First-principles data

According to PET-OMAD-S (machine-learned potential), K3Cl2Br [I4/mmm, no. 139] (+2% uniaxial strain along [110]) (remark: without LO-TO splitting) has a top optical phonon of 144 cm⁻¹.
According to rigid-ion Morse (force field), Li2MgZrO4 [I-4m2, no. 119] (+1.6% uniaxial strain along [001]) (remark: without LO-TO splitting) has a top optical phonon of 835 cm⁻¹.
At the rigid-ion Morse (force field) level, GeSnO4 [Cmmm, no. 65] (remark: without LO-TO splitting) shows a top optical phonon of 917 cm⁻¹.
At the SevenNet-l3i5 (machine-learned potential) level, Hg4Se3Te [P3m1, no. 156] (remark: without LO-TO splitting) shows a top optical phonon of 161 cm⁻¹.
At the PBE level, ScBiGa2O6 [R3, no. 146] (remark: without LO-TO splitting) shows a top optical phonon of 616 cm⁻¹.
According to PBEsol, AlGaN2 [P3m1, no. 156] (remark: without LO-TO splitting) has a top optical phonon of 699 cm⁻¹.
According to PBEsol, potassium fluoride (KF) [Fm-3m, no. 225] (+2% uniaxial strain along [001]) (remark: without LO-TO splitting) has a top optical phonon of 189 cm⁻¹. Experiment gives unstrained KF (Fm-3m) a highest zone-centre phonon of 185.8 cm⁻¹.
According to r2SCAN, thorium orthogermanate (ThGeO4) [I41/amd, no. 141] (-3% uniaxial strain along [100], other dimensions held) (remark: without LO-TO splitting) has a top optical phonon of 864 cm⁻¹.
According to r2SCAN, gamma-titanium monoaluminide [P4/mmm, no. 123] (+2.4% biaxial strain in the (100) plane) (remark: without LO-TO splitting) has a top optical phonon of 288 cm⁻¹.
At the PET-OMAD-S (machine-learned potential) level, WMoO6 [Fm-3m, no. 225] (remark: without LO-TO splitting) shows a top optical phonon of 1001 cm⁻¹.
According to LDA, MgZnO2 [P-4m2] (+1.2% biaxial strain in the (100) plane) (remark: doubtful; without LO-TO splitting) has a top optical phonon of 544 cm⁻¹.
According to MEAM (force field), MnFeCo3Ni3 [R-3m, no. 166] (remark: without LO-TO splitting) has a top optical phonon of 313 cm⁻¹.
At the PET-OMat-S (machine-learned potential) level, Sn2CdZnO4 [Cm, no. 8] (remark: without LO-TO splitting) shows a top optical phonon of 605 cm⁻¹.
According to PET-MAD-S 1.6 (machine-learned potential), In2AlSb2As [P3m1, no. 156] (-1.2% biaxial strain in the (0001) plane) (remark: without LO-TO splitting) has a top optical phonon of 349 cm⁻¹.
According to MACE-MPA-0 (machine-learned potential), WMoN2 [P-3m1, no. 164] (remark: without LO-TO splitting) has a top optical phonon of 633 cm⁻¹.
At the PBE level, wurtzite SiGe [P63mc] (+2% uniaxial strain along [1-100], other dimensions held) (remark: without LO-TO splitting) shows a top optical phonon of 391 cm⁻¹. When Si0.5Ge0.5 (diamond-type random alloy, Fd-3m) is measured, the highest zone-centre phonon is 490 cm⁻¹ (film, 300 K, Raman scattering).
According to PBE, CdZnO2 [P3m1] (+4.5% biaxial strain in the (0001) plane, other dimensions held) (remark: without LO-TO splitting) has a top optical phonon of 451 cm⁻¹.
At the MACE-MPA-0 (machine-learned potential) level, CsLuTi2O6 [Amm2, no. 38] (remark: without LO-TO splitting) shows a top optical phonon of 733 cm⁻¹.
According to PBE, Cu3Au-type NiPt3 (remark: not the ground state; without LO-TO splitting) has a top optical phonon of 199 cm⁻¹.
At the PBEsol level, SnCdS2 [P4/mmm] (remark: without LO-TO splitting) shows a top optical phonon of 200 cm⁻¹.
According to BLYP, WO3 [Pm-3m] (-0.75% biaxial strain in the (001) plane) (remark: without LO-TO splitting) has a top optical phonon of 590 cm⁻¹.
At the PET-MAD-S 1.6+D3(BJ) (machine-learned potential) level, bismuth tellurium bromide (BiTeBr) [P63mc, no. 186] (remark: without LO-TO splitting) shows a top optical phonon of 164 cm⁻¹. In the lab, BiTeBr (ambient-pressure layered phase, BiTeI type, P3m1) shows a highest zone-centre phonon of 152 cm⁻¹ (single crystal, 300 K, Raman spectroscopy).
At the PBE level, GaAl4PAs4 [R3m] (-1% biaxial strain in the (0001) plane) (remark: without LO-TO splitting) shows a top optical phonon of 428 cm⁻¹.
According to PBE, a nanosheet of niobium(IV) sulfide (NbS2) (remark: without LO-TO splitting) has a top optical phonon of 392 cm⁻¹.